Simulation summary

When orthorhombic Ta3TiSi2 in Fmm2 is calculated with DFT (r2SCAN), the volume per atom is 15.9 Å3/atom.
When orthorhombic Nd3NSe3 in Pnma is calculated with r²SCAN+D4, the volume per atom is 25.4 Å3/atom.
We ran r²SCAN+U, at the ground state's structure on monoclinic Gd2SCl4 in C2/c and found that its estimated energy of the trivalent cerium 5d state below the bottom of the conduction band is 0.44 eV.
When tetragonal Sn4CaTe5 in I4/mmm is calculated with the study of doping limits (r²SCAN, against HSE06's band edges), the depth of the n-type pinning level below the bottom of the conduction band is 0.49 eV and the E_F − E_V at the p-type doping limit is -0.71 eV.
When trigonal LaRb3Sb2O6 in P-3m1 is calculated with DFT (r2SCAN), the G is 23 GPa and the modulus of elasticity is 56 GPa.
When interstitial Br in SnGe2O6 in C2/c is calculated with r²SCAN, against HSE06's band edges, the depth of the donor charge transition level from the CBM is 1.48 eV, the acceptor ionization energy is 2.74 eV and the ionisation energy of the defect's deepest level with respect to the closer band edge is 1.48 eV.
We ran DFT (r2SCAN) on monoclinic Ag3O4 in P21/c and found that its formation energy per atom is -0.09 eV/atom.
We ran RPBE on the (001) surface of MgHf in P4/nmm and found that its RPBE molecular adsorption energy of H2O is -0.38 eV.
When monoclinic HfCu2Se3 in C2/m is calculated with r²SCAN+rVV10, the volume per atom is 20.4 Å3/atom.
We ran r²SCAN+rVV10 on the (10-12) surface plane of hexagonal InY2Se in P63/mmc and found that its E_surf is 1.04 J/m².
We ran DFT (r2SCAN) on the (10-17) surface plane of rhombohedral ordered ErGa0.5Al1.5 in R-3m and found that its E_surf is 1.39 J/m².
We ran r²SCAN+rVV10 on the Ni_i defect in WZ InP and found that its binding energy (BE) of one additional Ni atom is -1.28 eV, its ΔV_rel(Ni_i) is 2.4 Å3 and its change in total magnetic moment of the cell on adding one Ni atom is 0.00 μ_B.
When Y2CuTe in Cmcm is calculated with DFT (r2SCAN), the mass density is 5.99 g/cm3, the energy above the convex hull of competing phases is 47 meV per atom, the cohesive energy (E_coh) is 4.48 eV/atom and the D(E_F) is 0.46 per eV per atom.
When interstitial F in SrCa2O3 in P-3m1 is calculated with r²SCAN, against HSE06's band edges, the depth of the donor charge transition level from the CBM is 3.23 eV, the acceptor ionization energy is 1.78 eV and the ionisation energy of the defect's deepest level with respect to the closer band edge is 1.78 eV.
When orthorhombic CoMnGe is calculated with DFT (r2SCAN), the lowest formation energy of an A_B + B_A antisite defect pair is 1.37 eV.
When monoclinic Rh8Ag7KS16 in Cm is calculated with DFT (r2SCAN), the mass density is 5.69 g/cm3, the energy above the convex hull of competing phases is 14 meV per atom and the cohesive energy (E_coh) is 4.00 eV/atom.
When orthorhombic HgMo5B4 in Pmmm is calculated with DFT (r2SCAN), the volume per atom is 12.0 Å3/atom.
We ran DFT (r2SCAN) on the (0001) surface plane of hexagonal Rh2CaSi in P63/mmc and found that its E_surf is 1.32 J/m².
When tetragonal Bi10Ca11 in I4/mmm is calculated with r²SCAN+rVV10, the formation energy per atom is -0.98 eV/atom.
We ran hybrid DFT (HSE06) on monoclinic Ge23O48C in C2 (window: 1000 1400) and found that its ν of the strongest IR band within 1000–1400 cm⁻¹ at the HSE06 level is 1094 cm-1, its I_IR (strongest line within 1000–1400 cm⁻¹, HSE06) is 869 km/mol per formula unit, its HSE06 summed intensity of all IR-active modes within 1000–1400 cm⁻¹ per unit volume is 2.08 km/mol per Å³, its integrated intensity of the most intense infrared peak in the 1000–1400 cm⁻¹ range as a percentage of the full-spectrum total (HSE06) is 2 % and its ω_max(Γ) in HSE06 without LO-TO splitting is 1094 cm-1.
We ran DFT (r2SCAN) on HfGa2 in I41/amd and found that its volume per atom is 17.1 Å3/atom. In experiments on it, the volume is 17.36 Å³/atom (diffraction).
When pyrochlore Zr2Pr2O7 is calculated with r²SCAN, quasi-harmonic to first order, the average linear CTE at 300 K (r2SCAN) is 10.9 ×10⁻⁶ K⁻¹, the mean α_L (r²SCAN, 300–1000 K) is 12.0 ×10⁻⁶ K⁻¹, the thermodynamic Gruneisen parameter γ_th at T = 300 K from the r2SCAN meta-GGA is 2.37 and the r2SCAN thermal pressure coefficient at 300 K is 5.55 MPa/K.
When orthorhombic Pd2CsF5 in Imma is calculated with DFT (r2SCAN), the net spin moment is 0.00 μB per atom.
When Co13Ir2 in P-1 (double counting: fixed, kelvin: 600) is calculated with r²SCAN+DMFT at 600 K with a fixed double counting, paramagnetic, the energy gap from paramagnetic DMFT is 0.0 eV, the largest screened local moment along one axis from paramagnetic DMFT is 0.59 μ_B and the largest unscreened (instantaneous) local moment along one axis within DMFT is 1.57 μ_B.